Calculated properties

A two-dimensional crystal of TiSn₂S₆ [No. 12] (2-layer stack) was studied in r2SCAN, where its electron affinity equals 5.89 eV.

Within PBEsol, a Se atom occupying a N lattice site (Se_N) (site 2 of 8) in Si₃Ge₃N₈ [No. 6] (6.25% Se doping) is found to have a lattice constant a of 7.951 Å, a lattice constant b of 2.993 Å, a lattice constant c of 8.127 Å, a mean distance from the doped site to its 3 nearest neighbours of 2.427 Å and a change in volume per atom of 3.452 %.

the YMn₂GeC(100) surface [No. 63] (thickness t = 3.7 Å) was studied in PBEsol, where its work function equals 4.00 eV.

the RuNiGe₂(100) surface [No. 4] (thickness t = 14.3 Å) was studied in PBE, where its density of states within about 0.2 eV of the Fermi level equals 0.468 states/eV per atom.

the beta-dimagnesium silicide(111) surface (thickness t = 14.6 Å) was studied in HSE06@PBE, where its theoretical band gap equals 0.89 eV. In the lab, bulk Mg2Si (Fm-3m) shows a band gap of 0.77 eV (extrapolated to 0 K).

Within LDA, a B atom occupying a C lattice site (B_C) (site 2 of 2) in TiMoCN [No. 156] (substituted fraction x = 1/8) (remark: doubtful: it includes the strain energy of another functional's geometry) is found to have a substitution energy of 0.69 eV.

A neutral Ta-on-Sn antisite defect (Ta_Sn) in Ta₆SnPb [No. 200] (32-atom supercell, referenced to the pure elements) was studied in PW91, where its formation energy equals -0.58 eV.

the delta-titanium(II) hydride(110) surface [No. 225] (thickness t = 7.7 Å) was studied in r2SCAN, where its work function equals 3.11 eV.